* O3SrZr (#99), at 9 GPa: PET-OMat-S (machine-learned potential) cell volume per atom 13.8 Å³ per atom; vs lab value: O3SrZr (Pnma) at ambient pressure: volume = 13.79 Å³/atom (diffraction)
* BiCdPSn (#160): PBE+D3(BJ) bulk modulus K 40 GPa
* 27R-CSi (#160), +1.6% uniaxial strain along [11-20]: PBEsol avg. transverse strain εT -0.247 %
* Hf2S3Se3Ti, nanosheet, +1% biaxial strain in its plane: HSE06 (remark: doubtful) EA 4.97 eV
* CuSb2Si (#123): MACE-MPA-0 (machine-learned potential) cell volume per atom 20.5 Å³ per atom
* O4TiV (#65), +1.2% biaxial strain in the (100) plane: PBEsol first-shell V bond distance (max.) 1.932 Å, out-of-plane strain normal to (100) -0.440 %
* wurtzite GaP (P63mc): LDA theoretical direct band gap 1.298 eV; vs lab value: GaP (P63mc): band gap = 2.19 eV (nanostructure, film, 10 K, photoluminescence excitation)
* O2Si (#227), +1% biaxial strain in the (111) plane: PBE0@PBE theoretical band gap 7.88 eV; vs lab value: unstrained O2Si (phase not stated): band gap = 9.0 eV (300 K)
* NaLaTi2O6 (P4/mmm), +3.38% shear strain between [110] and [001]: MACE-MPA-0 (machine-learned potential) strain-induced change in total energy 3.669 meV per atom, shearing stress (τ) 2.895 GPa
* cubic LaO3Ti (#221): PBE DOS within ~0.2 eV of EF 0.427 states/eV per atom
* Al4PAs2Sb (Pm), +0.8% uniaxial strain along [001]: GFN1-xTB (tight binding) cell volume per atom 22.4 Å³ per atom
* B20 FeSi, +0.8% biaxial strain in the (001) plane: SevenNet-l3i5 (machine-learned potential) strain-induced change in total energy 0.894 meV per atom, average in-plane stress (tensile positive) 1.622 GPa
* EuTiO3 (Pm-3m): PBE cell volume per atom 12.1 Å³ per atom; vs lab value: volume = 11.91 Å³/atom (diffraction)
* Cr2Hf5N8W (#8): MACE-MPA-0 (machine-learned potential) (remark: not the ground state; doubtful) GH 96.94 GPa, Young's modulus (Voigt–Reuss–Hill average) 252.3 GPa, Hill-averaged Poisson ratio 0.301, vL (polycrystal) 5.316 km s⁻¹, transverse sound velocity vt of the polycrystalline aggregate 2.836 km s⁻¹, Debye temperature derived from elastic moduli 422.5 K
* AsB4N3 (#187), on the lattice of B4N3P: LDA theoretical band gap 0.29 eV
* In2AlP2Sb (I-4m2): PET-MAD-S 1.6 (machine-learned potential) GH 28.70 GPa, Young's modulus (Voigt–Reuss–Hill average) 74.49 GPa, elastic stiffness constant C11 104.7 GPa, elastic stiffness constant C12 32.16 GPa, elastic stiffness constant C13 47.57 GPa, elastic stiffness constant C33 87.87 GPa